Calculated properties

1. ordered In0.5Ga0.5N in P-4m2: rSCAN frequency of the lowest Γ-point optical mode (negative values denote imaginary frequencies) 162.7 1/cm
2. TiNbC2 in R-3m: SevenNet-0 (machine-learned potential) formation energy per atom -0.75 eV per atom
3. h-BN in P63/mmc, -1.6% uniaxial strain along [11-20]: GFN1-xTB (tight binding) cell volume per atom 9.1 Å3/atom; vs observed: unstrained BN (P63/mmc): volume 9.04 Å³/atom (diffraction)
4. CoCu in P-6m2, +2.25% (10-10) biaxial strain: LDA (VWN) near-Fermi-level density of states (DOS, window half-width ≈ 0.2 eV) 1.125 states/eV per atom, avg. Fermi velocity vF 2.933 10⁵ m/s, spin polarization around the Fermi energy -67.60 %, largest local spin magnetic moment μ_spin 1.557 Bohr magnetons
5. ZrTiN2 in P4/mmm: DFT-PBEsol (remark: doubtful: it includes the strain energy of another functional's geometry) formation energy per atom -1.95 eV per atom
6. InVP2Br2 in P-6m2, -3% uniaxial strain along [1-100], other dimensions held: PBE+D3(BJ) near-Fermi-level density of states (DOS, window half-width ≈ 0.2 eV) 0.564 states/eV per atom, elastic strain energy 5.486 meV atom⁻¹, uniaxial stress σ (positive in tension) -2.537 GPa
7. AuAg9In2 in P4/mmm, -1.2% (100) biaxial strain: DFT-PBEsol cell volume per atom 17.2 Å3/atom
8. TiNbP2 in P-6m2, P = 6 GPa: DFT-PBEsol cell volume per atom 18.0 Å3/atom